DFT results

When CuCd2AlTe4 (No. 121) is calculated with GAM, the volume per atom is 34.0 Å^3/atom.
When YFe2 (No. 227) is calculated with MS-B86bl (remark: doubtful), the volume per atom is 16.2 Å^3/atom.
When unstrained Nb3B4 (Immm) is measured, the volume is 10.97 Å³/atom (diffraction). When Nb3B4 (No. 71) (+2.4% uniaxial strain along [100]) is calculated with GGA-PBEsol, the volume per atom is 10.4 Å^3/atom.
When Cu2InAlSe4 (No. 42) is calculated with PET-OMat-S (machine-learned potential), the volume per atom is 23.7 Å^3/atom.
When C10H6Br2N2O4 (P-1) is calculated with rVV10, the volume per atom is 12.2 Å^3/atom.
We ran rev-vdW-DF2 on HfPtSe4 (P1) (Cm order with 33% unlike pairs) and found that its volume per atom is 24.1 Å^3/atom.
When H8N2ClF (No. 216) (at 7.5 GPa) is calculated with PET-MAD-S 1.6+D3(BJ) (machine-learned potential), the volume per atom is 6.5 Å^3/atom.
When AuPbAs (No. 198) is calculated with PET-OMAD-S (machine-learned potential), the volume per atom is 23.3 Å^3/atom.
We ran SevenNet-0 (machine-learned potential) on Fe6Pt3PdNi2 (No. 123) and found that its volume per atom is 12.9 Å^3/atom.
When PbBeZn2Te4 (P3m1) is calculated with PET-MAD-S 1.6 (machine-learned potential), the volume per atom is 30.6 Å^3/atom.
We ran WC on Pd2CuSn4 (No. 166) (+2% biaxial strain in the (11-20) plane) and found that its volume per atom is 21.1 Å^3/atom.
When Nb2PtSi2 (No. 71) is calculated with OFR2, the volume per atom is 15.1 Å^3/atom.
As measured, unstrained Cs2PoI6 (Fm-3m) has a volume of 45.52 Å³/atom (diffraction). We ran optB88-vdW on Cs2PoI6 (No. 225) (+3% biaxial strain in the (110) plane) and found that its volume per atom is 49.8 Å^3/atom.
We ran r²SCAN on Zr2Ti2Fe2As3 (Amm2) and found that its volume per atom is 15.3 Å^3/atom.
We ran GGA-PBEsol on Li2MnGeSe4 (No. 121) and found that its volume per atom is 23.1 Å^3/atom.
We ran PET-MAD-S 1.6 (machine-learned potential) on In3Au2Sb5 (C2/m) and found that its volume per atom is 26.2 Å^3/atom.
When W3VS8 (P-6m2) is calculated with rev-vdW-DF2, the volume per atom is 17.8 Å^3/atom.
Experiment gives ZnTe (F-43m) a volume of 28.22 Å³/atom (diffraction). When ZnTe (No. 194) is calculated with PET-MAD-S 1.6 (machine-learned potential), the volume per atom is 29.5 Å^3/atom.
We ran PET-OMat-S (machine-learned potential) on Ag2Li2TiS4 (No. 5) and found that its volume per atom is 21.5 Å^3/atom.
When Ti4W5 (I4/mmm) (+3.6% uniaxial strain along [100]) is calculated with GGA-PBEsol, the volume per atom is 16.0 Å^3/atom.
When GdCdAsO (No. 129) (-0.8% biaxial strain in the (001) plane) is calculated with r²SCAN, the volume per atom is 19.2 Å^3/atom.
We ran r2SCAN+rVV10 on Sr2CoGe (No. 160) (-2% uniaxial strain along [0001]) and found that its volume per atom is 29.8 Å^3/atom.
We ran GGA-PBEsol on ordered LuAs0.5Sb0.5 (No. 166) and found that its volume per atom is 24.5 Å^3/atom.
We ran PET-OMAD-S (machine-learned potential) on Ga3PBi2 (No. 123) and found that its volume per atom is 21.9 Å^3/atom.